DFT results

When NbCo4Al (F-43m) (+1.5% uniaxial strain along [001]) is calculated with PBEsol (remark: without LO-TO splitting), the highest-frequency Γ mode without LO–TO splitting is 405 cm^-1.
We ran PET-MAD-S 1.6+D3(BJ) (machine-learned potential) on Ga3AlBP5 (R3m) (-2.25% axial strain along [11-20] at fixed cross-section) and found that its E(ε) − E(0) is 5.223 meV per atom and its uniaxial normal stress (compression negative) is -4.177 GPa.
We ran rMS-RPBEl on Ti2NiB2 (P4/mbm) (in the unit cell of Ti2RuB2) and found that its average DOS within approximately ±0.2 eV of the Fermi level is 0.854 states/eV per atom.
We ran PET-OMat-S (machine-learned potential) on K2MnH5 (P4/mmm) (remark: not the ground state) and found that its incompressibility is 18 GPa.
When Ba2LiAuAs2 (P-6m2) is calculated with r²SCAN, the V/N is 27.4 Å³/atom.
When lanthanum scandate (P-6m2) is calculated with HSE06, the computed smallest valence-to-conduction band gap at the same k-point is 3.328 eV. In the lab, LaScO3 (Pnma) shows a band gap of 6.0 eV (onset of optical conductivity).
When Zn2SiGeN4 (Pc) is calculated with r²SCAN, the directional harmonic mean hole mass ⟨1/mh*⟩⁻¹ is 1.082 m_e, the highest Γ-point phonon frequency of the simulation cell is 881.2 cm^-1 and the ΔE_mix vs. Pna21 ZnSiN2 and Pna21 ZnGeN2 is 2.463 meV per atom.
When scheelite-type BaMoO4 (I41/a) is calculated with PET-OMAD-S (machine-learned potential), the V/N is 16.5 Å³/atom. Experiment gives BaMoO4 (I41/a) a volume of 16.67 Å³/atom (298 K, diffraction).
When Ba2Pb3SnS6 (C2) is calculated with PBEsol, the ΔHf is -1.07 eV atom⁻¹.
When NbMoN (P4/nmm) is calculated with r²SCAN, the lattice constant a is 3.090 Å, the lattice parameter c is 7.800 Å, the density ρ is 9.045 g/cm3 and the average nearest-neighbor distance is 2.168 Å. When it is measured, a = 3.095, c = 7.799 Å.
When magnesium titanate (Cmcm) (in the unit cell of MgSiO3) is calculated with r²SCAN, the computed smallest valence-to-conduction band gap at the same k-point is 2.247 eV. When unstrained MgTiO3 (R-3) is measured, the band gap is 3.7 eV (298 K).
We ran r²SCAN+D3(BJ) on Ti2WMoS2Se6 (Pmm2) and found that its average DOS within approximately ±0.4 eV of the Fermi level is 0.484 states/eV per atom.
When Al4PAsSb2 (Pmm2) is calculated with PBEsol (remark: doubtful), the average electron effective mass is 0.31 m_e.
We ran HISS on RbAu3Si (R3m) (+1.5% biaxial strain in the (11-20) plane, other dimensions held) and found that its computed energy gap is 0.30 eV.
When LaAg2SnGe (I4mm) is calculated with HSE06, the average DOS within approximately ±0.2 eV of the Fermi level is 0.195 states/eV per atom.
When Sc2CrN3 (C2/m) is calculated with LDA, the computed energy gap is 0.00 eV.
When Ba2TlSbO6 (I4/m) is calculated with PET-OMAD-S (machine-learned potential) (remark: without LO-TO splitting), the highest-frequency Γ mode without LO–TO splitting is 665 cm^-1.
We ran r²SCAN on Heusler MnIr2Al (Fm-3m) and found that its V/N is 13.7 Å³/atom.
When LaAgSi (I4_1md) (-1.2% (001) biaxial strain) is calculated with r²SCAN, the softest optical mode frequency at q = 0 (negative if unstable) is 72.82 cm^-1.
We ran HSE06 on ScTaMo4 (F-43m) and found that its softest optical mode frequency at q = 0 (negative if unstable) is 141.8 cm^-1.
We ran LDA on Sn3GeSi (R3m) and found that its V/N is 27.8 Å³/atom.
When RbSnBr3 (R-3c) is calculated with HSE06, the density ρ is 3.830 g/cm3, the average nearest-neighbor distance is 3.062 Å, the lattice constant a is 8.232 Å, the lattice parameter c is 19.68 Å and the mean Rb–neighbor distance (9 nearest neighbors) is 3.896 Å.
When Hf6TeSe3 (Amm2) is calculated with rVV10, the average DOS within approximately ±0.2 eV of the Fermi level is 0.384 states/eV per atom.
We ran HSE06 on Be2SnSiP4 (I-4) (+3% biaxial strain in the (001) plane, other dimensions held) and found that its computed smallest valence-to-conduction band gap at the same k-point is 1.996 eV.